PdSn3 (Cmce), ε_biax = +1% in the (001) plane, all other strains zero
functional: DFT-PBEsol
density of states within about 0.4 eV of the Fermi level: 0.376 states/eV per atom
energy relative to the unstrained cell: 1.965 meV/atom
mean in-plane stress, positive in tension: 1.653 GPa

Nb2Fe2In (P4/mbm)
functional: DFT-PBEsol
volume: 14.9 Å³ per atom

P (R-3m), at p = 2 GPa
functional: HSE06+D3
volume: 22.5 Å³ per atom
experiment: P (Cmce) at ambient pressure: volume 19.03 Å³/atom (293 K, diffraction)

CaFeAgSi2 (I-4m2)
functional: PBEsol+SOC
remark: not the ground state
net moment: 0.39 μB per atom

Bi2Sc2O (P4/mmm), at p = 8 GPa
functional: OFR2
volume: 19.8 Å³ per atom

MgAg2SiTe4 (I-42m), uniaxial strain ε = -1% along [110]
functional: DFT-HSE06
calculated band gap: 1.41 eV

NaSO4 (P-1)
functional: DFT-HSE06
onset of strong absorption (10 per μm): 8.001 eV
reflectance at 589 nm: 4.086 %
refractive index at 589 nm: 1.507
extinction coefficient at 589 nm: 0.000
refractive index at 193 nm: 1.646
extinction coefficient at 193 nm: 0.000

HfZrSiGe (P21/m)
functional: DFT-r2SCAN
volume: 17.8 Å³ per atom

NiIr2Se4 (C2/m)
functional: BEEF-vdW
energy of formation: -0.15 eV per atom

TlCoCl3 (P63/mmc), spin spiral, turn angle 90°
functional: AM05
net moment: 0.00 μB per atom

Ir2Pt7 (P-31m)
functional: rMS-RPBEl
energy of formation: 0.05 eV per atom

CaHfN2O8 (P-3)
functional: AK13
remark: doubtful
hole mass (harmonic mean over directions): 2.034 m_e

CBrN (P4/nmm)
functional: OFR2
hole mass (harmonic mean over directions): 3.068 m_e

Sc2RhCu (Fm-3m)
functional: vdW-DF3-opt1
elastic constant C44: 51.53 GPa
Poisson's ratio (Hill average): 0.342
longitudinal speed of sound in a polycrystal: 5.317 km/s
transverse speed of sound in a polycrystal: 2.603 km/s
elastic Debye temperature: 342.8 K

ferroelectric perovskite CdTiO3 (Pna21)
functional: DFT (LDA)
calculated band gap: 2.25 eV
experiment: CdTiO3 (phase not stated): band gap 2.8 eV

C4H2N2Te4 (P21/c), at p = 4.5 GPa
functional: rVV10
volume: 15.9 Å³ per atom

Al6Si5 (R-3c)
functional: DFT-PBEsol
lowest optical phonon at the zone centre (negative if imaginary): 59.77 cm⁻¹

ZrPtGe2 (P4/nmm)
functional: DFT-r2SCAN
lattice constant a: 3.883 Å
lattice constant c: 9.221 Å
density: 10.31 g/cm³
mean distance to the nearest neighbour: 2.698 Å
shortest distance from Zr to its first shell of neighbours: 2.834 Å
longest distance from Zr to its first shell of neighbours: 3.119 Å

Ba2LaTaO6 (P21/c)
functional: mBEEF
calculated band gap: 4.12 eV

wurtzite-stannite Cu2HgGeS4 (Pmn21)
functional: DFT-HSE06
volume: 20.2 Å³ per atom
experiment: Cu2HgGeS4 (I-42m): volume 19.84 Å³/atom (diffraction)

NbWMoS6 (P3m1), uniaxial strain ε = -3% along [11-20]
functional: PBEsol+DMFT
largest lasting moment of a d shell in the paramagnet: 0.196 μB
largest instantaneous moment of a d shell: 1.688 μB

Nb3Mo3GaGe (R3), at the lattice parameters of Nb3Mo3SnGe
functional: DFT-r2SCAN
elastic constant C33: 280.5 GPa
elastic constant C44: 102.7 GPa
Poisson's ratio (Hill average): 0.276
longitudinal speed of sound in a polycrystal: 5.830 km/s
transverse speed of sound in a polycrystal: 3.241 km/s
elastic Debye temperature: 420.3 K

La4Au3Ag (Pmm2)
functional: SevenNet-0 (machine-learned potential)
lowest optical phonon at the zone centre (negative if imaginary): 21.96 cm⁻¹

C38H22 (P21/c), at p = 0.5 GPa
functional: TASK
remark: doubtful
mean electron mass: 3.47 electron masses

TeSe3O8 (Pm), uniaxial strain ε = -1% along [010]
functional: r2SCAN+D3(BJ)
lattice constant a: 4.510 Å
lattice constant b: 5.077 Å
lattice constant c: 7.420 Å
density: 4.815 g/cm³
mean distance to the nearest neighbour: 1.720 Å
shortest distance from Se to its first shell of neighbours: 1.631 Å

VNi2Si2 (I4/mmm)
functional: DFT-r2SCAN
net moment: 0.22 μB per atom

Sc2NAs (R-3m)
functional: DFT-PBEsol
remark: without LO-TO splitting
top optical phonon: 444 cm⁻¹

K4PdP2 (R-3m)
functional: DFT-r2SCAN
density: 2.275 g/cm³
mean distance to the nearest neighbour: 2.883 Å
lattice constant a: 5.536 Å
lattice constant c: 26.79 Å
mean distance from the Pd site to its 2 nearest neighbours: 2.247 Å

MnFe2MgN (P4/mmm)
functional: DFT-PBEsol
remark: without LO-TO splitting
top optical phonon: 591 cm⁻¹

Y2CuZn4Ga3 (P-4m2)
functional: DFT-HSE06
density of states within about 0.2 eV of the Fermi level: 0.280 states/eV per atom

oxyvanite (V3O5)
functional: DFT-r2SCAN
shortest distance from V to its first shell of neighbours: 1.826 Å
longest distance from V to its first shell of neighbours: 2.129 Å

BaYBS4 (C2/m)
functional: DFT-r2SCAN
mean electron mass: 0.68 electron masses